First-principles data

Within PBEsol, V2In2N (R-3m) (remark: without LO-TO splitting) is found to have a top zone-centre optical mode of 616 cm⁻¹.
CdHg3ZnS5 (R3m) (at 1 GPa) was studied in r2SCAN (remark: without LO-TO splitting), where its top zone-centre optical mode equals 328 cm⁻¹.
Within MACE-MPA-0 (machine-learned potential), Cd1 Hg2 In3 Sb3 Se3 (Cm) (remark: without LO-TO splitting) is found to have a top zone-centre optical mode of 183 cm⁻¹.
Mg2 Ru1 Sn1 (P6_3/mmc) was studied in PBEsol (remark: without LO-TO splitting), where its top zone-centre optical mode equals 290 cm⁻¹.
Al1 C1 W2 (P6_3/mmc) (-1.5% biaxial strain in the (10-10) plane) was studied in PBEsol (remark: without LO-TO splitting), where its top zone-centre optical mode equals 717 cm⁻¹.
Al1 La1 Zn1 (Imm2) (+2% biaxial strain in the (001) plane, other dimensions held) was studied in SevenNet-0 (machine-learned potential) (remark: without LO-TO splitting), where its top zone-centre optical mode equals 207 cm⁻¹.
Hf2 Mn1 Pt4 V1 (Cmmm) (on the lattice of Mo2MnVPt4) was studied in PET-OMat-S (machine-learned potential) (remark: without LO-TO splitting), where its top zone-centre optical mode equals 274 cm⁻¹.
Within HSE06, Mo1 N1 (P6_3/mmc) (-0.5% uniaxial strain along [0001]) (remark: without LO-TO splitting) is found to have a top zone-centre optical mode of 643 cm⁻¹.
Within PBEsol+D3(BJ)+SOC, Ba1 H1 Mg1 P1 (P6_3mc) (-1% biaxial strain in the (0001) plane) (remark: without LO-TO splitting) is found to have a top zone-centre optical mode of 1170 cm⁻¹.
GaB2 (P6/mmm) (on the lattice of AlB2) was studied in rVV10 (remark: without LO-TO splitting), where its top zone-centre optical mode equals 939 cm⁻¹.
Within r2SCAN, Ge2 Pb7 Sn3 (Cm) (remark: without LO-TO splitting) is found to have a top zone-centre optical mode of 188 cm⁻¹.
Within PET-OMAD-S (machine-learned potential), Al4 As2 N1 Sb1 (I-4) (remark: without LO-TO splitting) is found to have a top zone-centre optical mode of 547 cm⁻¹.
RbHI2 (I4/mcm) was studied in PBEsol+D3(BJ) (remark: without LO-TO splitting), where its top zone-centre optical mode equals 1070 cm⁻¹.
Se3 Te1 W1 Zr1 (P3m1) was studied in rVV10 (remark: without LO-TO splitting), where its top zone-centre optical mode equals 266 cm⁻¹.
rutile VO2 (P4_2/mnm) was studied in HSEsol (remark: doubtful: the result may have an error that comes from the set-up or the analysis; without LO-TO splitting), where its top zone-centre optical mode equals 837 cm⁻¹. Experiment gives VO2 (low-temperature phase, P21/c) a highest zone-centre phonon of 710 cm⁻¹ (infrared-active, E perpendicular to a_m, infrared spectroscopy).
Within r2SCAN, Ni3Sn (P63/mmc) (+2.4% uniaxial strain along [1-100]) (remark: without LO-TO splitting) is found to have a top zone-centre optical mode of 271 cm⁻¹.
O1 Te1 Y1 (Cmce) was studied in HSE06 (remark: without LO-TO splitting), where its top zone-centre optical mode equals 476 cm⁻¹.
Within r2SCAN, Al1 O3 Ti1 (R-3) (on the lattice of TiRuO3) (remark: without LO-TO splitting) is found to have a top zone-centre optical mode of 631 cm⁻¹.
Ca2 Ge1 O4 (Fddd) was studied in r2SCAN (remark: without LO-TO splitting), where its top zone-centre optical mode equals 764 cm⁻¹.
Within PBEsol, Al1 Au1 Te4 Zn2 (I-42m) (remark: without LO-TO splitting) is found to have a top zone-centre optical mode of 309 cm⁻¹.
γ''-NbNi3 (+1% uniaxial strain along [001]) was studied in r2SCAN (remark: without LO-TO splitting), where its top zone-centre optical mode equals 244 cm⁻¹.
Pt2SSe2Te (P3m1) was studied in r2SCAN+rVV10 (remark: without LO-TO splitting), where its top zone-centre optical mode equals 300 cm⁻¹.
Hf2 N1 Zn1 (R-3m) was studied in r2SCAN (remark: without LO-TO splitting), where its top zone-centre optical mode equals 528 cm⁻¹.
Cd3 Se4 Sn1 (I-42m) (+2% uniaxial strain along [100], other dimensions held) was studied in HSE06 (remark: without LO-TO splitting), where its top zone-centre optical mode equals 164 cm⁻¹.
As1 B1 In2 N2 (P3m1) was studied in PBEsol (remark: without LO-TO splitting), where its top zone-centre optical mode equals 1115 cm⁻¹.
Within r2SCAN+rVV10, Fe2 Ga2 S5 (P-3m1) (remark: not the ground state; without LO-TO splitting) is found to have a top zone-centre optical mode of 438 cm⁻¹.
wurtzite MgSe (P6_3mc) (-0.75% biaxial strain in the (11-20) plane) was studied in PBEsol (remark: without LO-TO splitting), where its top zone-centre optical mode equals 289 cm⁻¹.
Within PBEsol, In3Al3P5Sb (P3m1) (remark: without LO-TO splitting) is found to have a top zone-centre optical mode of 432 cm⁻¹.
Within PBEsol, Ag1 B2 Cu1 S2 Se2 (C2) (-0.8% biaxial strain in the (010) plane) (remark: without LO-TO splitting) is found to have a top zone-centre optical mode of 643 cm⁻¹.
Within LDA, K1 N3 (R-3m) (remark: without LO-TO splitting) is found to have a top zone-centre optical mode of 2201 cm⁻¹. In the lab, K1 N3 (I4/mcm) shows a highest zone-centre phonon of 2002 cm⁻¹ (infrared).
Within HSE06, Cu2 Hg1 S4 Si1 (Pc) (+3% shear strain between [001] and [010]) (remark: without LO-TO splitting) is found to have a top zone-centre optical mode of 526 cm⁻¹.
Co2 Mg1 Ta1 (P4/mmm) (+1.6% biaxial strain in the (001) plane) was studied in PET-OMat-S (machine-learned potential) (remark: without LO-TO splitting), where its top zone-centre optical mode equals 304 cm⁻¹.